First-principles data

Crystal & Space group & System & Theory & Remark & Result & experiment \\
\hline
rocksalt FK & - & - & PBE0 & - & Debye temperature 329 K & Debye temperature 335.9 K (from elastic constants, ultrasonic elastic constants at low temperature) \\
scheelite-type BaMoO4 & I41/a & - & r2SCAN+D4 & - & static permittivity 9.3 & static permittivity 9.3 (ceramic, microwave frequency) \\
defect chalcopyrite HgIn2Se4 & - & - & hybrid DFT (HSE06) & - & energy of formation -0.59 eV per atom & - \\
inverse spinel Fe2MgO4 & Imma & geometry: r2SCAN+U & r2SCAN+U with independent particles and HSE06's gap, at 589 nm & - & refractive index 2.20; birefringence 0.0558 & Fe2MgO4 (spinel, Fd-3m): refractive index 2.34 (at 589 nm) \\
L10 FePt & P4/mmm & - & BLYP & - & longitudinal speed of sound 4.36 km/s; transverse speed of sound 2.25 km/s; Debye temperature 304 K & FePt (L1_0, P4/mmm): Debye temperature 340 K (correlated Debye model) \\
ZnWO4 & P2/c & - & optB86b-vdW & - & isotropic shear modulus 53.5 GPa; isotropic Young's modulus 144 GPa; isotropic Poisson's ratio 0.342; elastic constant C11 223 GPa; elastic constant C12 107 GPa; elastic constant C13 117 GPa & - \\
LiLuF4 & I41/a & - & r2SCAN+rVV10 & - & volume 11.3 Å³ per atom & - \\
rutile-type O2Os & - & - & revPBE & - & net moment 0.00 μB per atom & - \\
CuSCN & Pbca & - & hybrid DFT (HSE06) & - & calculated least direct gap 3.69 eV & CuSCN (rhombohedral beta-CuSCN, R3m): smallest direct gap 3.84 eV (film, UV-vis absorption) \\
Cs2Ge3MgSe8 & P212121 & based on the r²SCAN-rVV10 crystal structure & G0W0@HSE06 & - & calculated least direct gap 3.29 eV & band gap 2.04 eV (orthorhombic) \\
Bi2Ge3O9 & P63/m & - & DFT (LDA) & - & bulk modulus 61 GPa & - \\
rock-salt CrN & Fm-3m & - & rVV10 & the same as without the splitting, since it is a metal in rVV10 & highest phonon at Γ with LO-TO splitting 521 cm⁻¹ & - \\
Heusler MnNi2Sn & Fm-3m & - & MS2 & - & energy of formation -0.27 eV per atom & formation enthalpy -118.8 kJ/mol (298 K, direct reaction calorimetry) \\
B2 GaNi & - & - & DFT (r2SCAN) & - & cohesive energy 4.11 eV per atom & - \\
hexagonal ReB2 & P63/mmc & - & optB88-vdW & - & volume 9.2 Å³ per atom & volume 9.08 Å³/atom (diffraction) \\
CsCl-type HfRh & - & - & HSEsol & - & net moment 0.17 μB per atom & - \\
sylvanite AgAuTe4 & - & - & DFT (LDA) & - & elastic constant C33 111 GPa; elastic constant C44 21.0 GPa; elastic constant C66 42.2 GPa & - \\
CsCl-type NiTi & - & - & r2SCAN+rVV10 & - & elastic constant C33 208 GPa; elastic constant C44 48.9 GPa; elastic constant C66 48.9 GPa & C44 40 GPa (B2) \\
monoclinic Cu2GeS3 & - & - & DFT (PBEsol) & - & energy of formation -0.36 eV per atom & formation enthalpy -213.7 kJ/mol (298 K, EMF with Cu4RbCl3I2 solid electrolyte) \\
antiferroelectric orthorhombic HfO3Pb & - & - & rVV10 & - & calculated least direct gap 2.48 eV & band gap 3.4 eV (perovskite, optical measurement) \\
rocksalt CsH & - & - & hybrid DFT (HSE06) & - & bulk modulus 10 GPa & bulk modulus 8.1 GPa (Equation of state fit to V(P) over 0-0.8 GPa) \\
AsK3S11Ta2 & Cc & - & DFT (r2SCAN) & - & volume 25.5 Å³ per atom & volume 24.22 Å³/atom (100 K, diffraction) \\
rutile MnF2 & P42/mnm & - & r2SCAN+U & - & isotropic shear modulus 29.7 GPa; isotropic Young's modulus 80.5 GPa; isotropic Poisson's ratio 0.357; elastic constant C11 106 GPa; elastic constant C12 86.2 GPa; elastic constant C13 76.2 GPa & shear modulus 30 GPa (single crystal, Voigt-Reuss-Hill average of measured single-crystal constants), Poisson's ratio 0.341 (rutile, 300 K, Hill average of single-crystal constants, pulse ultrasonic), C11 103 GPa (rutile, single crystal, ultrasonic light diffraction), C12 82 GPa (single crystal, 200 K, ultrasonic velocity), C13 71 GPa (rutile, single crystal, resonance frequency) \\
Ni2In-type GaMnPt & - & - & r2SCAN+D3 & - & lattice constant a 4.309 Å; lattice constant c 5.534 Å & a = 4.334, c = 5.583 Å (single crystal, 300 K, single-crystal X-ray diffraction) \\
Zn2P2S6 & C2/m & - & DFT (r2SCAN) & - & cohesive energy 3.25 eV per atom & - \\
Nb2O6Sn & C2/c & - & DFT (PBE) & - & volume 13.4 Å³ per atom & volume 12.87 Å³/atom (diffraction) \\
K2PdSe10 & Pbam & based on the r²SCAN-rVV10 crystal structure & HISS & - & calculated least direct gap 1.95 eV & - \\
BBe4 & P4/nmm & - & DFT (PBE) & - & volume 7.8 Å³ per atom & volume 8.00 Å³/atom (diffraction) \\
rutile CrO2 & P42/mnm & - & r2SCAN+D3 & - & volume 9.3 Å³ per atom & volume 9.50 Å³/atom (diffraction) \\
ReCl3 & R-3m & - & vdW-DF2 & - & volume 27.5 Å³ per atom & volume 26.13 Å³/atom (diffraction) \\
MnPd & Pm-3m & - & PBE0 & - & spin moment of Mn 4.39 μB & MnPd (CuAuI type, P4/mmm): ordered moment 4.4 μB (for Mn, 298 K, neutron diffraction) \\
M-type hexaferrite Fe12O19Pb & - & - & r2SCAN0 & - & lattice constant a 5.865 Å; lattice constant c 22.916 Å & a = 5.877, c = 23 Å (magnetoplumbite) \\